Simulation summary

At the WC level, the chromium tantalum nitride CrTaN2 (P4/mmm) ((001)-layered antiferromagnetic order) (remark: doubtful: it includes the strain energy of another functional's geometry) shows an energy difference ΔE relative to the ferromagnetically initialised solution of 90.50 meV per Cr atom.

According to DFT-LDA, the gold thallium sulfide AuTlS2 (P3m1) (remark: doubtful: it includes the strain energy of another functional's geometry) has a formation energy of 0.0 eV/atom.

At the GGA-PBEsol level, MnFeAlAs (P21) (+1% uniaxial strain along [100]) shows a maximum first-shell bond length around manganese of 3.007 Å and a strain averaged over the two transverse directions of -0.247 %.

According to HSE06@PBE, SrCaHfSnO6 (F-43m) (lattice fixed to that of BaCaHfSnO6) has a computed band gap of 5.4 eV.

According to GGA-PBE, the mercury zinc telluride HgZnTe2 (R3m) has a volume of 34 Å3/atom.

According to LAK, the barium nickel molybdenum oxide Ba2NiMoO6 (Fm-3m) (lattice fixed to that of Sr2NiMoO6) has a net spin moment of 0.2 μB/atom.

According to PET-OMat-S (machine-learned potential), TlBiS2 (R-3m) has a lowest zone-centre optic mode frequency (negative when imaginary) of 37.33 cm^-1.

At the PET-OMAD-S (machine-learned potential) level, the tin indium telluride SnIn2Te4 (I-4m2) shows a formation energy of -0.2 eV/atom.

According to GGA-PBE, HfSn3O8 (Pm) (-1.6% uniaxial strain along [100]) has a lattice parameter along the a axis of 5.827 Å, a b-axis lattice constant of 3.988 Å, a unit cell dimension c of 9.547 Å, a calculated density of 4.960 g/cm3, a mean NN distance of 1.997 Å and a shortest O–neighbor distance in the first coordination shell of 1.930 Å.

According to PBE+U, the sodium vanadium chromium oxide NaVCr3O8 (Cm) has a lattice parameter along the a axis of 12.07 Å, a b-axis lattice constant of 3.905 Å, a unit cell dimension c of 6.457 Å and a conventional-cell β of 106.8 degrees.

According to GFN1-xTB (tight binding), zinc-blende InP (F-43m) (+2.4% uniaxial strain along [001]) (remark: without LO-TO splitting) has an ω_max(Γ) of 331 cm^-1. In the lab, unstrained InP (zinc blende, F-43m) shows a highest zone-centre phonon of 302 cm⁻¹ (confocal micro-Raman).

According to MACE-MPA-0 (machine-learned potential), Cr2Se2Te (R3m) (remark: doubtful: it includes the strain energy of another functional's geometry) has a formation energy of -0.4 eV/atom.

At the r²SCAN level, BaAg2SnS4 (I222) (-0.5% biaxial strain in the (001) plane) shows an electron effective mass m* of 0.31 m₀.

At the DFT-LDA level, Ni2GeSi (P21/m) (biaxially strained by -2% in the (001) plane) shows a volume of 12 Å3/atom.

At the vdW-DF-cx level, the lanthanum yttrium scandium oxide LaYSc2O6 (Cm) shows an electron effective mass m* of 1.37 m₀.

At the rVV10 level, the aluminum niobium zirconium hydride AlNbZr2H6 (Amm2) (under 1.5 GPa) shows a near-Fermi-level density of states (DOS, window half-width ≈ 0.2 eV) of 0.297 states/eV per atom.

At the PET-OMat-S (machine-learned potential) level, MgZn3O4 (P3m1) (-1.2% biaxial strain in the (11-20) plane) shows an E_strain of 1.968 meV per atom and an avg. in-plane stress (+ = tension) of -2.070 GPa.

According to GW (G0W0@PBE), GeSi3 (Pmn21) (biaxially strained by +3% in the (010) plane, cell otherwise fixed) has a computed band gap of 0.9 eV.

At the GGA-PBE level, a two-dimensional crystal of AgPb4O4Cl shows a computed band gap of 2.9 eV.

According to GGA-PBEsol, antiperovskite Ti3AlN (ε = +3% along [110], all other strain components zero) has a uniaxial stress (+ tensile, − compressive) of 6.018 GPa.

At the GGA-PBE level, rock-salt PbSe (Fm-3m) shows a VRH shear modulus G of 27.34 GPa, an E_VRH of 68.65 GPa, an elastic constant C11 of 115.7 GPa, an elastic constant C12 of 12.40 GPa and an elastic constant C44 of 17.34 GPa. In the lab, it shows a shear modulus of 25.9 GPa (clausthalite), a Young's modulus of 66.9 GPa (clausthalite), a C11 of 123.7 GPa (rock salt, 298 K), a C12 of 19 GPa (cubic) and a C44 of 15.9 GPa (rock salt, 298 K).

According to DFT-LDA, the scandium lutetium aluminum oxide Sc2LuAlO6 (R3) has a volume of 11 Å3/atom.

According to DFT-LDA, a two-dimensional crystal of MoReS3Se has a computed band gap of 0.0 eV.

At the GFN1-xTB (tight binding) level, PbSi4C5 (I-4) shows an elastic constant C13 of 131.1 GPa, an elastic constant C33 of 295.1 GPa, an elastic constant C44 of 154.1 GPa, a polycrystalline Poisson's ratio ν (Hill average) of 0.236, a polycrystalline longitudinal sound velocity of 8.132 km s⁻¹ and a polycrystalline transverse sound velocity of 4.778 km s⁻¹.